Computed values

| formula | space group | theory | result | experiment |
|---|---|---|---|---|
| monoclinic Eu2O6S | C2/c | RPBE | unit cell dimension a 13.999 angstrom; length of lattice vector b 4.316 angstrom; lattice constant c 8.414 angstrom; lattice angle β 107.99 ° | - |
| hexagonal GaInO3 | - | RPBE | unit cell dimension a 3.393 angstrom; lattice constant c 12.330 angstrom | a = 3.31, c = 12.039 Å (database record of J. Inorg. Nucl. Chem. 30) |
| monoclinic Tl2Te | C2/c | rev-vdW-DF2 | unit cell dimension a 15.913 angstrom; length of lattice vector b 9.050 angstrom; lattice constant c 31.492 angstrom; lattice angle β 100.35 ° | - |
| monoclinic YCl3 | C2/m | HSEsol | unit cell dimension a 6.889 angstrom; length of lattice vector b 11.909 angstrom; lattice constant c 6.760 angstrom; lattice angle β 108.97 ° | a = 6.92, b = 11.94, c = 6.44 Å (diffraction, on the paper's own axes) |
| tetragonal SnGa4Ba4Se12 | P-421c | optB88-vdW | unit cell dimension a 13.796 angstrom; lattice constant c 6.511 angstrom | a = 13.607, c = 6.51 Å (153 K, diffraction) |
| ThOSe | P4/nmm | PBE0 | unit cell dimension a 4.018 angstrom; lattice constant c 7.055 angstrom | a = 4.038, c = 7.019 Å (PbFCl type, X-ray diffraction) |
| Co3Al2Si3O12 | Ia-3d | HSEsol | unit cell dimension a 11.356 angstrom | a = 11.459 Å (diffraction) |
| L12 AuCu3 | Pm-3m | optB86b-vdW | unit cell dimension a 3.751 angstrom | a = 3.745 Å |
| KAg2PS4 | I-42m | rev-vdW-DF2 | unit cell dimension a 6.630 angstrom; lattice constant c 8.147 angstrom | a = 6.598, c = 8.155 Å (single crystal, 293 K, single-crystal X-ray diffraction) |
| rhombohedral AlPrO3 | - | optB88-vdW | unit cell dimension a 5.381 angstrom; lattice constant c 13.040 angstrom | a = 5.334, c = 12.97 Å (rhombohedral, hexagonal cell) |
| Rb2Cu2TiS4 | P42/mcm | DFT-r2SCAN | unit cell dimension a 5.591 angstrom; lattice constant c 13.294 angstrom | a = 5.605, c = 13.154 Å (153 K, X-ray diffraction) |
| hexagonal Os2Sc | P63/mmc | revTPSS | unit cell dimension a 5.168 angstrom; lattice constant c 8.468 angstrom | a = 5.179, c = 8.484 Å (hexagonal Laves C14, MgZn2-type, 300 K, powder XRD) |
| Ca12Al14O33 | I-4 | DFT-r2SCAN | unit cell dimension a 11.997 angstrom; lattice constant c 11.897 angstrom | - |
| C15 ZrZn2 | Fd-3m | BEEF-vdW | unit cell dimension a 7.431 angstrom | a = 7.396 Å (C15 Cu2Mg type) |
| triclinic CuCsS6 | P-1 | r²SCAN-L | unit cell dimension a 7.264 angstrom; length of lattice vector b 10.806 angstrom; lattice constant c 11.249 angstrom; unit cell angle ∠(b, c) 74.43 °; lattice angle β 85.25 °; angle between the a and b axes 78.13 ° | - |
| claudetite I (As2O3) | - | MS2 | unit cell dimension a 4.543 angstrom; length of lattice vector b 13.476 angstrom; lattice constant c 6.871 angstrom; lattice angle β 127.36 ° | a = 4.546, b = 13.001 Å (X-ray diffraction, on the paper's own axes) |